Computed values

We ran WC on CaPbS2 [R-3m] and found that its calculated bandgap energy is 1.72 eV.
When 2H-TaS2 [P63/mmc] (biaxially strained by +3% in the (0001) plane) is calculated with HSE06+D3(BJ) (remark: without LO-TO splitting), the highest phonon wavenumber at q = 0 (without LO–TO splitting) is 415 cm^-1. In experiments on unstrained TaS2 (2H, P63/mmc), the highest zone-centre phonon is 404 cm⁻¹ (single crystal, 300 K, Raman spectroscopy).